First-principles data

PBE predicts that defect chalcopyrite ZnGa2Se4 (I-4) (+1% biaxial strain in the (001) plane) has a static relative permittivity of 11.1. LDA gives trigonal calcium zirconium oxide (P3m1, #156) a static relative permittivity of 17.7. Experiment gives CaZrO3 (Pnma) a static permittivity of 28 (ceramic, 293 K, at 5 GHz). PBE gives c-zirconium oxide a static relative permittivity of 48.3. In the lab, ZrO2 (Fm-3m) shows a static permittivity of 29.3 (cubic). r²SCAN+D4 predicts that orthorhombic SrBiO2I (Cmcm, #63) has a static relative permittivity of 12.4. PBEsol predicts that Al2PAs (R3m) (+2.4% biaxial strain in the (0001) plane) has a static relative permittivity of 11.4. r2SCAN gives LiZnPS4 (I-4) (at 0.5 GPa) a static relative permittivity of 7.2. PBEsol gives tetragonal ordered BaCl0.4Br1.6 (P4/n, #85) a static relative permittivity of 8.6. PBEsol predicts that α-Ga2O3 (R-3c) (-1.2% biaxial strain in the (0001) plane) has a static relative permittivity of 14.3. Experiment gives Ga2O3 (alpha, corundum, R-3c) a static permittivity of 18.01 (film, along c, 300 K, infrared ellipsometry with LST relation). PBEsol gives MgTe3 (P-421m) (remark: doubtful) a static relative permittivity of 28.5. PBEsol predicts that rhombohedral Zr3Si3N8 (R-3m, #166) (on the lattice of Zr3Ge3N8) has a static relative permittivity of 45.2. PBEsol gives GeSiO4 (Cmmm) (+2% biaxial strain in the (001) plane) a static relative permittivity of 14.1. PBEsol predicts that ZrCoBi (F-43m) (-1.5% uniaxial strain along [001], other dimensions held) has a static relative permittivity of 28.6. PBEsol gives trigonal Al3PAs2 (P3m1, #156) (-2.4% biaxial strain in the (0001) plane) a static relative permittivity of 11.0. PBE gives Cu2InGaO4 (P-3m1) (remark: doubtful) a static relative permittivity of 10.4. PBEsol gives NaCl-type magnesium telluride a static relative permittivity of 23.2. As measured, MgTe (β, wurtzite, P63mc) has a static permittivity of 6.1. PBE gives Li6TeO6 (R-3) a static relative permittivity of 9.0. r2SCAN gives ScInO3 (Cm) a static relative permittivity of 17.2. PBEsol predicts that beta-trisilicon tetranitride (P6_3/m, #176) (-1% uniaxial strain along [0001]) has a static relative permittivity of 8.2. Experiment gives unstrained Si3N4 (β, P63/m) a static permittivity of 7.9 (ceramic, 298 K). PBEsol gives trigonal carborundum (P3m1, #156) (+2.4% biaxial strain in the (10-10) plane) a static relative permittivity of 10.8. When unstrained SiC (wurtzite, P63mc) is measured, the static permittivity is 10 (298 K). LDA gives TiSi3C4 (P3m1) (remark: doubtful) a static relative permittivity of 16.1. PBEsol gives BiSbO4 (Cmmm) (+1.6% biaxial strain in the (001) plane, other dimensions held) a static relative permittivity of 24.6. Experiment gives unstrained BiSbO4 (C2/c) a static permittivity of 19.3 (powder, microwave dielectric measurement). PBEsol gives tetragonal SrZnAsF (P4/nmm, #129) (remark: doubtful) a static relative permittivity of 18.2. PBEsol predicts that orthorhombic hafnium dioxide (Pca2_1, #29) (+2% uniaxial strain along [100], other dimensions held) has a static relative permittivity of 23.0. As measured, HfO2 (orthorhombic ferroelectric, Pca21) has a static permittivity of 30 (approximate value, polycrystalline film). r2SCAN predicts that layered hexagonal AlN (P63/mmc) (-0.75% biaxial strain in the (10-10) plane) has a static relative permittivity of 16.8. Experiment gives unstrained AlN (P63mc) a static permittivity of 9.1 (zero frequency). PBEsol predicts that K2ClBr (C2/m) (+6.75% shear strain between [100] and [010]) has a static relative permittivity of 5.9. PBEsol gives cubic ordered Sn0.25Si0.75C (P-43m, #215) (at 8 GPa) a static relative permittivity of 11.4. PBE+D3(BJ) predicts that 2H-WSe2 (P63/mmc) has a static relative permittivity of 13.3. Experiment gives WSe2 (P63/mmc) a static permittivity of 16 (in the basal plane). PBEsol predicts that quartz (silicon dioxide) (P3_121, #152) (+2% uniaxial strain along [0001], other dimensions held) has a static relative permittivity of 4.6. In experiments on unstrained SiO2 (quartz, P3121), the static permittivity is 4.6 (at 1 kHz). r2SCAN predicts that rhombohedral ordered KCl0.75Br0.25 (R-3m, #166) has a static relative permittivity of 4.8. PBEsol gives CsInO2 (P63/mmc) (at 16 GPa) a static relative permittivity of 10.2. PBEsol predicts that cubic strontium difluoride (Fm-3m, #225) (+2% biaxial strain in the (110) plane) has a static relative permittivity of 7.6. Experiment gives unstrained SrF2 (Fm-3m) a static permittivity of 6.5 (300 K, at 500 Hz-100 GHz). PBEsol gives RuSe2 (Pnnm) (-0.8% uniaxial strain along [010]) (remark: doubtful) a static relative permittivity of 25.9.